First-principles data

ScKTe2 in P-3m1, #164 / MS2 / volume 33 Å³/atom
InB3Sb2As2 in R3m, #160 / hybrid DFT (HSE06) / volume 19 Å³/atom
NiCaBa in P2_1/m, #11, ε_[100] = +2%, uniaxial / DFT (LDA) / volume 31 Å³/atom
ordered Si0.1Ge0.9 in I-4m2, #119, ε_[110] = -1.6%, uniaxial / GFN1-xTB (tight binding) / volume 24 Å³/atom
AuScBa2O6 in Fm-3m, #225 / DFT (PBEsol) / volume 13 Å³/atom
rock-salt cesium fluoride in Fm-3m, #225 / DFT (PBEsol) / volume 26 Å³/atom; vs experimental value: volume = 27.11 Å³/atom (diffraction)
ordered Ga0.25Sc0.25In0.5N in C2/m, #12 / DFT (PBEsol) / volume 11 Å³/atom
AgCu3Nb6 in Amm2, #38, biaxially strained by -0.75% in the (010) plane / DFT (r2SCAN) / volume 16 Å³/atom
tantalum pentoxide in Pmmn, #59 / PET-MAD-S 1.6 (machine-learned potential) / volume 14 Å³/atom; vs experimental value: Ta2O5 (Pmmm): volume = 12.73 Å³/atom (diffraction)
Sn8PtIn3 in Pm-3m, #221 / r2SCAN+SOC / volume 28 Å³/atom
ordered In0.25Al0.75As0.5Sb0.5 in R3m, #160, at a pressure of 3 GPa / revTPSS / volume 26 Å³/atom
Pd3IrSc4 in P4/mmm, #123 / DFT (r2SCAN) / volume 18 Å³/atom